## BiSb3Se3Te3, freestanding sheet
r²SCAN+D4 results
remark: doubtful
electron affinity: 4.19 eV

## BiSbTe3 (C2/m, monoclinic), freestanding sheet, 1 layer
PBE+D3(BJ) results
electron affinity: 4.21 eV

## GeS (R3m), (11-20) surface, 15.0 Å film
PBEsol results
electron affinity: 4.12 eV
experiment: GeS (Pnma): electron affinity = 4.11 eV (photoemission ionisation energy minus band gap)

## In3GaS4 (Cm, monoclinic), freestanding sheet, 1 layer
rev-vdW-DF2 results
remark: doubtful
electron affinity: 4.82 eV

## AlN, (001)-oriented slab, about 10 Å thick, with Sc for the outermost Al
PBEsol results
electron affinity: 2.20 eV

## zinc-blende InSb (F-43m), (110) surface, 14.1 Å film
PBE results
electron affinity: 4.11 eV
experiment: electron affinity = 4.59 eV (single crystal, (110) face, photoelectric threshold minus gap)

## Ge2BiSbTe5(010) surface (Cm, monoclinic), 6.0 Å film
PBEsol results
electron affinity: 3.87 eV

## CuPt-ordered In2PAs (R3m), (11-20) surface, 8.4 Å film
PBE+D4 results
electron affinity: 3.94 eV